Computed values

crystal; symmetry; case; functional; remark; result; lab value
Cu2Zr2GeSiSb2; P-4m2; Cu_Si^{0}, 32-atom cell, from the pure elements; BEEF-vdW; doubtful: it includes the strain energy of another functional's geometry; energy of formation 0.70 eV; -
MoVTaC2; R3m; (11-20) surface plane, 6.0 Å film; N12; -; theoretical band gap E_g 0.00 eV; -
VMo2O6; P4_2/mnm; (001) surface plane, 4.2 Å film; BEEF-vdW; -; valence band maximum below the vacuum level 5.23 eV; -
La2AsTe; P4/mmm; -; r²SCAN+SOC; -; "density of electronic states g(E) within roughly 0.2 eV on either side of the Fermi level 0.396 states/eV per atom; average v_F 6.666 10⁵ m/s"; -
SnZnAu2Sr; I-4m2; -; LDA; -; density of electronic states g(E) within roughly 0.4 eV on either side of the Fermi level 0.443 states/eV per atom; -
Al4Ga4As5Sb3; P3m1; Zn_Ga (site 2 of 4), 1 in 12; vdW-DF-cx; doubtful; "cell spin magnetic moment 0.000 μB; largest local magnetic moment (spin contribution) 0.000 μB"; -
Ga2RuSc6; P-62m; (10-10) surface plane, 19.8 Å film; LDA; -; density of electronic states g(E) within roughly 0.2 eV on either side of the Fermi level 1.323 states/eV per atom; -
Pt2S2SeTe; P2/m; -; optB88-vdW; -; density of electronic states g(E) within roughly 0.4 eV on either side of the Fermi level 0.237 states/eV per atom; -
Cu3CaSi2Ge2O12; C2/m; -; HSE; -; "mean bond length at the Ge site for 6-fold coordination 1.888 angstrom; mean bond length at the Si site for 6-fold coordination 1.811 angstrom"; -
CoI2O6; P2_1; -; HSE; -; "theoretical maximum gap around the Fermi energy 4.009 eV; theoretical occupied-unoccupied gap 4.009 eV; largest local magnetic moment (spin contribution) 2.711 μB"; band gap 3.7 eV (powder, optical absorption edge)
Al8Mn4Y; I4/mmm; Va_Mn^{0}, 26-atom cell; TM; -; density of electronic states g(E) within roughly 0.4 eV on either side of the Fermi level 0.694 states/eV per atom; -
Ni10CoFe; C2/m; -; MACE-MPA-0 (machine-learned potential); -; "Hill-averaged shear modulus G_H 100.8 GPa; Young's modulus E in the Hill approximation 261.2 GPa; ω_max(Γ) of the simulation cell 280.7 cm⁻¹; CoNi5–FeNi5 mixing energy (Cmmm endmembers as reference) 2.029 meV/atom; VRH Poisson's ratio 0.295; longitudinal sound velocity v_l (polycrystalline) 6.272 km s⁻¹"; -
SnNiSb; R-3m; Pb_Sb, 1 in 8; HSE; -; density of electronic states g(E) within roughly 0.4 eV on either side of the Fermi level 0.407 states/eV per atom; -
V2NiO6; Amm2; -; HSE; -; average volume per atom 14.5 A^3/atom; V2NiO6 (P-1): volume 10.88 Å³/atom (diffraction)
AgAu3; P-6m2; (11-20) surface plane, 7.1 Å film; EAM (force field); -; surface energy σ 1.11 J/m^2; -
KGeTaS5; P-1; Mo substituting for Ta, 1 in 6; GGA-PBEsol; doubtful; "cell spin magnetic moment 0.497 μB; largest local magnetic moment (spin contribution) 0.207 μB"; -